Q: What does r2SCAN meta-GGA give for tetragonal Hf<sub>4</sub>GaSn (P4/mcc) (1 + 1 superlattice)?
A: The R at 589 nm is 41.68 %, the RI at 589 nm is 3.293 and the extinction coefficient k at 193 nm is 2.478.

Q: What does r2SCAN meta-GGA give for monoclinic HfZrAl (C2/m) (2 + 2 superlattice)?
A: The mean atomic volume is 20 Å³/atom.

Q: What does r2SCAN meta-GGA give for ordered chalcopyrite ZnSnP<sub>2</sub>?
A: The mean atomic volume is 23 Å³/atom.

Experimentally, MnCo2Si (Fm-3m) has a volume of 11.09 Å³/atom (diffraction).
Q: What does r2SCAN meta-GGA give for Heusler MnCo<sub>2</sub>Si (Fm-3m)?
A: The mean atomic volume is 11 Å³/atom.

Task: estimate the HSE06 hybrid DFT result for monoclinic Ti<sub>2</sub>HfTaC<sub>2</sub>N<sub>2</sub> (Cm) (1 + 1 superlattice) (remark: doubtful: it includes the strain energy of another functional's geometry).
Answer: enthalpy of formation -1.3 eV/atom

Experiment gives Nb3Al (Pm-3n) a formation enthalpy of -77 kJ/mol (powder, 298 K, Knudsen effusion vapour pressure).
Q: What does OFR2 give for Cr3Si-type Nb<sub>3</sub>Al?
A: The enthalpy of formation is -0.2 eV/atom.

Q: What does HSE06 hybrid DFT give for orthorhombic ordered WSi<sub>0.5</sub>Ge<sub>1.5</sub> (Amm2)?
A: The bulk elastic modulus is 210 GPa.

Task: estimate the DFT (PBEsol) result for hexagonal DyH<sub>3</sub> (P6<sub>3</sub>/mmc).
Answer: net spin moment 1.2 μ_B/atom

Task: estimate the DFT-LDA result for a two-dimensional structure of SnZnS<sub>2</sub> (two layers, turned 180°, S over S) (remark: doubtful).
Answer: work function φ 3.6 eV

Task: estimate the HSE12s+SOC result for tetragonal Ir<sub>4</sub>CoPtNi<sub>2</sub> (P-4m2) (2 + 2 superlattice).
Answer: DOS within ~0.4 eV of E<sub>F</sub> 0.600 states/eV per atom

Task: estimate the PET-OMat-S+D3(BJ) (machine-learned potential) result for rhombohedral Y<sub>2</sub>CS (R3m).
Answer: Voigt–Reuss–Hill shear modulus 65.05 GPa, polycrystalline Young's modulus (Hill) 162.3 GPa, C<sub>11</sub> 198.0 GPa, C<sub>12</sub> 60.49 GPa, C<sub>13</sub> 51.37 GPa and C<sub>33</sub> 242.9 GPa

Task: estimate the DFT-LDA result for B2 PdAl (Pm-3m).
Answer: DOS within ~0.4 eV of E<sub>F</sub> 0.317 states/eV per atom

Task: estimate the rev-vdW-DF2 result for trigonal ordered InAsTe<sub>0.5</sub>S<sub>0.5</sub>Se<sub>2</sub> (P3m1) (1 + 1 superlattice) (remark: doubtful: the gap is so narrow that the bands may be inverted).
Answer: orientationally averaged effective hole mass (harmonic average) 0.858 m0

Q: What does PET-OMat-S (machine-learned potential) give for AgCuAuInBi2 (Pmm2) (1 + 1 superlattice)?
A: The θ<sub>D</sub> from the mean sound velocity is 132.1 K.

Q: What does rev-vdW-DF2 give for VWBC (Pmm2) (2 + 2 superlattice)?
A: The DOS within ~0.4 eV of E<sub>F</sub> is 0.502 states/eV per atom.

Task: estimate the G0W0+BSE result for tetragonal ordered KBr<sub>0.5</sub>Cl<sub>0.5</sub> (P4/mmm) (1 + 1 superlattice).
Answer: E<sub>b</sub> (lowest direct exciton) 0.983 eV, photon energy of the first optically allowed exciton resonance 6.837 eV and refractive index at 589 nm including excitonic effects 1.619